First-principles data

formula, symmetry, theory, result, expt.
Sr₂Sc₃InO₈, #8, B3LYP, theoretical band gap 5.07 eV, -
alpha-germanium monotelluride, #160, SCAN, cell volume per atom 26.6 Å^3/atom, GeTe (Fm-3m): volume = 27.27 Å³/atom (diffraction)